Crystal; Space group; System; Theory; Remark; Work function Φ [eV]; experiment
Ru2PtNi; P4mm, No. 99; (110) surface plane, 7.6 Å film; r²SCAN; -; 5.1; -
TaCu; R-3m; (11-20) surface, 9.7 Å film; PBE; -; 3.7; -
face-centered cubic Au; -; (110) surface plane, 7.2 Å film; r2SCAN+SOC; -; 5.0; work function = 5.37 eV (fcc, (110) face)
SrMn2As2; P-3m1, No. 164; (11-20) surface plane, 5.9 Å film; PBEsol; not the ground state; 3.2; -
HfZrSe2Te2; -; two-dimensional structure; HSE06; doubtful: the step to a band edge, which was taken from another method's bands, may not hold here; 4.8; -
TiMoN2; P-6m2, No. 187; (11-20) surface plane, 5.2 Å film; PBEsol; -; 3.3; -
Ni3Sn3Bi; Cm, No. 8; (010) surface plane, 8.2 Å film; r2SCAN+rVV10; -; 4.6; -
HfTiC; Cmmm, No. 65; (100) surface plane, 3.5 Å film; PBE; -; 3.7; -
RhPt; R-3m, No. 166; (10-10) surface plane, 4.7 Å film; PBE; -; 5.3; -
TiGe; P63/mmc, No. 194; (0001) surface plane, 12.7 Å film; PBEsol; -; 4.6; -
purple plague (AuAl2); -; (110) surface plane, 10.7 Å film; r²SCAN; -; 4.7; -
Td-TaIrTe4; -; two-dimensional structure, 2 layers; LDA; -; 4.6; -
VCrO2Cl2; Pmm2; sheet, 2 layers; rev-vdW-DF2; doubtful; 5.6; -
tetragonal CsO2; I4/mmm, No. 139; (100) surface plane, 6.7 Å film; PBE+D3; -; 3.7; -
FeCoNi; P3m1, No. 156; (11-20) surface plane, 3.7 Å film; LDA; -; 4.4; -
PtSe2; -; substitutional In on the Pt site (In(Pt)) in a sheet, 25% In; PBEsol; -; 5.5; -